Simulation summary

r²SCAN predicts that ScTiB₄ (Immm) has a N(E) within ~0.4 eV of E_F of 0.214 states/eV per atom.

PET-OMat-S (machine-learned potential) gives ZrTaIr₂Si₂ (Pmn2₁) a ΔE_f of -1.0 eV atom⁻¹.

LDA (VWN) gives a (001) film of ScAu₂ (t ≈ 13 Å, outermost Au atoms replaced with Ag) (remark: doubtful) a N(E) within ~0.2 eV of E_F of 0.587 states/eV per atom.

GGA-PBEsol gives N_O (site 2 of 2) in BaSrTi₂O₆ (BST 50/50) (I4mm) (x_N = 16.7%) a total spin magnetic moment of the cell of 1 μ_B and a maximum spin magnetic moment on a single atom of 0.577 μ_B.

GGA-PBE predicts that a (112̄0)-oriented surface of HgSiN₂ (P3m1) (t_film = 9.4 Å) (remark: doubtful: the cells may differ in a second way, such as a distortion that only some of them made, so their differences needn't come from the stated change) has an average nearest-neighbor distance ⟨d_NN⟩ of 1.826 Å, a film thickness t from the outermost nuclear positions of 8.788 Å and a smallest interatomic separation of 1.689 Å.

LDA predicts that Ge_P in BaAl₂P₂ (P6₃/mmc) (x_Ge = 25%) has a N(E) within ~0.4 eV of E_F of 0.301 states/eV per atom.

GGA-PBEsol gives Cd_In (site 3 of 4) in In₄GaSb₅ (Cm) (1 of 12 replaced) a lattice constant a of 7.863 Å, a lattice parameter b of 4.542 Å, a c lattice constant of 18.82 Å, a ⟨d⟩ from the doped site to its 4 NNs of 2.771 Å and a volumetric strain based on volume per atom of -0.445 %.

HSE06@PBE predicts that a (010)-oriented surface of Ga₄PAs₃ (Cm) (t_film = 10.1 Å) has an ionization potential of 5.4 eV.

GGA-PBEsol predicts that neutral Nb_Co in TaNbCo₄ (F4̄3m) (24-atom supercell) has a mean radial displacement of the defect's first coordination shell (positive outward) of 0.034 Å and a maximum atomic displacement in the host lattice of 0.115 Å.

optB88-vdW gives MgIr₂Si (Fm3̄m) a N(E) within ~0.2 eV of E_F of 0.463 states/eV per atom and a Fermi velocity averaged over the Fermi surface of 3.100 10⁵ m/s.

GGA-PBE predicts that neutral V_N in In₂CN (R3̄m) (28-atom cell, chemical potentials of the pure elements) has an E_form of -0.8 eV.

GGA-PBE predicts that SnSiO4 (Cmmm) (remark: doubtful: it includes the strain energy of another functional's geometry) has a ΔE_f of -2.0 eV atom⁻¹.

MACE-MPA-0 (machine-learned potential) predicts that neutral V_P in Ga₂Al₂N₃P (P3m1) (32-atom cell, chemical potentials of the pure elements) has an E_form of 0.2 eV.

mBJ predicts that KLi₄TaO₅ (P1̄) has an average electron effective mass of 3.99 m_e.

GGA-PBE predicts that neutral S_Se in Hf₂S₃Se (P3m1) (24-atom supercell) (remark: doubtful) has a N(E) within ~0.4 eV of E_F of 0.169 states/eV per atom.

GGA-PBEsol predicts that a (010)-oriented surface of Pt₂GeSi (Pmc2₁) (t_film = 12.0 Å) has a N(E) within ~0.2 eV of E_F of 0.452 states/eV per atom.

PBE+D3(BJ) predicts that Sb₄Se₃TeS₂ (Pm) has a crystal density of 5.771 g/cm^3, an average nearest-neighbor distance ⟨d_NN⟩ of 2.770 Å, a lattice constant a of 6.962 Å, a lattice parameter b of 4.018 Å, a c lattice constant of 9.708 Å and a β (conventional cell) of 104.0 deg.

PET-MAD-S 1.6 (machine-learned potential) gives a (111)-oriented surface of cubic barium dichloride (t_film = 8.4 Å) a surface energy σ of 0.2 J/m^2.

GGA-PBE gives TaMoC₂ (P6̄m2) a N(E) within ~0.4 eV of E_F of 0.507 states/eV per atom.

GGA-PBEsol predicts that a (010)-oriented surface of Sc₂InGaN₄ (P2₁/m) (t_film = 4.7 Å) has an electron affinity of 4.2 eV.

HSE predicts that N_O (1-fold site) in Pb₂CuTeO₆ (I4/m) (1 of 30 replaced) (remark: doubtful) has a calculated maximum bandgap in the neighbourhood of the Fermi energy of 1.528 eV.

PET-MAD-S 1.6 (machine-learned potential) gives the (001) surface of rock-salt TiN (Fm-3m) (6.4 Å film) a surface energy σ of 1.3 J/m^2.

PBE+D3 gives Bi₂O₂Se (bismuth oxyselenide) (I4/mmm) an atomic volume of 19 A^3/atom. In the lab, it shows a volume of 18.49 Å³/atom (diffraction).

HSEsol gives a sheet of GeP (germanium monophosphide) an electron affinity of 3.8 eV.

r²SCAN predicts that C15 HfFe₂ has a N(E) within ~0.4 eV of E_F of 0.465 states/eV per atom, a spin polarization near the Fermi level of 0.60 % and a maximum spin magnetic moment on a single atom of 2.392 μ_B.

r²SCAN gives YSc₇In₄N₁₂ (I4mm) an atomic volume of 12 A^3/atom.

r²SCAN gives neutral V_H in Li₄PH (C2/c) (24-atom supercell) a total spin magnetic moment of the cell of 1 μ_B and a maximum spin magnetic moment on a single atom of 0.038 μ_B.

rVV10 gives a sheet of GeSb₂Te₄ (GST-124) (R3m) (N = 2 layers) an energy of cleavage of 0.5 J/m^2.

GGA-PBE predicts that a (110)-oriented surface of GaSb (gallium(III) antimonide) (t_film = 6.6 Å) has an average nearest-neighbor distance ⟨d_NN⟩ of 2.683 Å, a film thickness t from the outermost nuclear positions of 4.905 Å and a smallest interatomic separation of 2.670 Å.

WC gives a neutral Ti-on-Ta antisite in TiTaSi4 (F222) (36-atom cell) a N(E) within ~0.4 eV of E_F of 0.279 states/eV per atom.

PBE0 predicts that Bi₂Sb₂STe₅ (P1) has a calculated bandgap of 1.1 eV.

GGA-PBE predicts that the (11-20) surface of Mg2AsCl (R3m) (10.9 Å film) has an electron affinity of 3.7 eV.